Simulation summary

SCAN predicts that lead at the indium position (next to 2 As and 2 P) in InGa3P2As2 (Pmm2) (1 in every 4 substituted) (remark: doubtful: it includes the strain energy of another functional's geometry) has a substitution energy E_sub of 1.71 eV.
TASK gives a neutral native bromine interstitial in SnBr2 (P63/m) (supercell size: 36 atoms) a calculated max. energy gap near E_F of 3.060 eV and a calculated occupied-unoccupied gap of 0.000 eV. When undoped SnBr2 (Pnma) is measured, the band gap is 3.5 eV (single crystal, 300 K, optical absorption).